DFT results

compound  space group  system  experimental value  method  calculated least direct gap [eV]
chalcopyrite AgGaSe2  -  on the r2SCAN structure  band gap = 1.79 eV (single crystal, 80 K, optical absorption edge)  PBEsol-1/2  1.59
ordoñezite (ZnSb2O6)  -  -  band gap = 3.38 eV (tri-rutile, single crystal, optical absorption)  HSE06 hybrid DFT  2.83
Na3Li(SO4)2·6H2O  R3c  -  -  DFT (PBEsol)  5.32
Cs2Cd3Te4  Ibam, orthorhombic  on the r2SCAN+rVV10 structure  band gap = 2.45 eV (single crystal, direct, undoped)  HSE06 hybrid DFT  2.49
wolframite InTaO4  P2/c, monoclinic  on the r2SCAN structure  -  HSE06 hybrid DFT  5.51
defect chalcopyrite HgIn2Se4  -  on the r2SCAN+rVV10 structure  band gap = 1.58 eV (experimental column of Table 2)  HSE06 hybrid DFT  1.45
rock salt PbTe  Fm-3m, cubic  on the r2SCAN+rVV10 structure  smallest direct gap = 0.32 eV (rocksalt, 300 K, direct)  HSE06 with spin-orbit coupling  0.19
rutile FeF2  P4_2/mnm, tetragonal  -  -  r²SCANh  3.06
rock salt CaTe  -  on the r2SCAN+rVV10 structure  -  r²SCAN0  4.47
rhombohedral KIO3  -  -  KIO3 (P1): optical gap = 4.02 eV (single crystal, 298 K, optical absorption edge)  HSEsol  3.66
red bronze KMo3O9  C2/m, monoclinic  on the r2SCAN+U structure  -  LC-ωPBE  5.43
antifluorite Li2Se  Fm-3m, cubic  -  -  AM05  3.41